rev-vdW-DF2 gives palladium thiophosphate (P-3m1) a cell volume per atom of 23.0 Å3/atom. As measured, it has a volume of 22.54 Å³/atom (diffraction).
DFT-LDA predicts that CuAlTe2 (I-42d) has a cell volume per atom of 26.1 Å3/atom.
r2SCANh gives Cd4As2Br3 (Pa-3) a cell volume per atom of 28.8 Å3/atom. As measured, Cd4As2Br3 (Pa-3) has a volume of 27.95 Å³/atom (150 K, diffraction).
BEEF-vdW predicts that 3R-CuLaO2 has a cell volume per atom of 18.7 Å3/atom. Measurements on it find a volume of 18.10 Å³/atom (diffraction).
BLYP gives K3B6O10Cl (R3m) a cell volume per atom of 13.9 Å3/atom. Experimentally, it has a volume of 12.99 Å³/atom (296 K, diffraction).
r2SCAN+rVV10 gives palladium cobalt oxide delafossite a cell volume per atom of 10.1 Å3/atom.
PBE+D3 gives PbB4O7 (Pmn21) a cell volume per atom of 8.7 Å3/atom. In the lab, it shows a volume of 8.58 Å³/atom (293 K, diffraction).
revPBE predicts that the strontium bismuth oxide Sr2Bi2O5 (Pnma) has a cell volume per atom of 20.9 Å3/atom.
optB86b-vdW predicts that aurous iodide (P42/ncm) has a cell volume per atom of 31.9 Å3/atom. As measured, it has a volume of 32.48 Å³/atom (diffraction).
HSE06 hybrid DFT predicts that LaV2Al20 intermetallic (Fd-3m) has a cell volume per atom of 16.6 Å3/atom. Experimentally, it has a volume of 16.99 Å³/atom (diffraction).
r2SCAN+rVV10 gives the ytterbium silver germanide YbAgGe (P-62m) a cell volume per atom of 20.2 Å3/atom. As measured, it has a volume of 19.81 Å³/atom (diffraction).
rev-vdW-DF2 gives NaInTe2O6 (Pbca) a cell volume per atom of 15.1 Å3/atom. As measured, NaInTe2O6 (Pbca) has a volume of 14.96 Å³/atom (298 K, diffraction).
DFT-LDA gives clinopyroxene FeCaSi2O6 a cell volume per atom of 10.6 Å3/atom. As measured, it has a volume of 11.27 Å³/atom (diffraction).
RPBE gives indium orthoniobate (P2/c) a cell volume per atom of 12.8 Å3/atom. In the lab, InNbO4 (P2/c) shows a volume of 11.96 Å³/atom (diffraction).
r2SCANh predicts that rutile osmium(IV) oxide has a cell volume per atom of 10.7 Å3/atom. Measurements on it find a volume of 10.75 Å³/atom (diffraction).
LAK gives Sb2O5 (C2/c) a cell volume per atom of 11.8 Å3/atom. As measured, it has a volume of 11.37 Å³/atom (diffraction).
BLYP predicts that rhenium tetraboride (P63/mmc) has a cell volume per atom of 8.3 Å3/atom.
r2SCAN meta-GGA predicts that orthorhombic GeS (Pnma) has a cell volume per atom of 22.1 Å3/atom. In the lab, it shows a volume of 20.54 Å³/atom (diffraction).
HSE06+D3 predicts that α-tricadmium diphosphide has a cell volume per atom of 22.8 Å3/atom. Experiment gives Cd3P2 (Pn-3m) a volume of 22.25 Å³/atom (diffraction).
revPBE predicts that monoclinic lanthanum orthovanadate has a cell volume per atom of 14.6 Å3/atom. When it is measured, the volume is 13.90 Å³/atom (293 K, diffraction).
PBE0 gives Ga4Pb4GeS12 (P-421c) a cell volume per atom of 24.5 Å3/atom. Experimentally, it has a volume of 23.43 Å³/atom (293 K, diffraction).
r2SCANh gives γ-InSe (R3m) a cell volume per atom of 30.6 Å3/atom.
RPBE predicts that Gd2Ba3P4S16 (Pbcn) has a cell volume per atom of 28.0 Å3/atom. In experiments on it, the volume is 24.87 Å³/atom (293 K, diffraction).
rev-vdW-DF2 predicts that YMnO3 (P63cm) has a cell volume per atom of 12.3 Å3/atom. When YMnO3 (P63cm) is measured, the volume is 12.52 Å³/atom (200 K, diffraction).
HSE06+D3 gives C54 titanium disilicide a cell volume per atom of 13.2 Å3/atom. In experiments on it, the volume is 14.14 Å³/atom (diffraction).
BLYP predicts that η-TiNi3 (P63/mmc) has a cell volume per atom of 12.3 Å3/atom. As measured, it has a volume of 11.67 Å³/atom (diffraction).
revPBE+D3 gives ordered GaSn0.5Ge0.5S3 (Fdd2) (remark: D3 may have made this false; it relaxed far from the starting structure) a cell volume per atom of 23.0 Å3/atom. Experiment gives GaSn0.5Ge0.5S3 (Fdd2) a volume of 23.79 Å³/atom (298 K, diffraction).
optB88-vdW predicts that lanthanum dititanate (P21) has a cell volume per atom of 12.8 Å3/atom. Measurements on it find a volume of 12.65 Å³/atom (diffraction).
r2SCAN+D3 predicts that CaIrO3 (Cmcm) has a cell volume per atom of 11.2 Å3/atom. When it is measured, the volume is 11.31 Å³/atom (205 K, diffraction).
r2SCAN meta-GGA predicts that marcasite-type iron diselenide has a cell volume per atom of 16.4 Å3/atom. Measurements on it find a volume of 16.51 Å³/atom (148 K, diffraction).
MS2 gives silicon hexaboride (Pm-3m) a cell volume per atom of 9.9 Å3/atom. As measured, it has a volume of 10.06 Å³/atom (diffraction).
PBE0 predicts that Tl2SnS3 (C2/m) has a cell volume per atom of 29.1 Å3/atom. When Tl2SnS3 (C2/m) is measured, the volume is 27.15 Å³/atom (diffraction).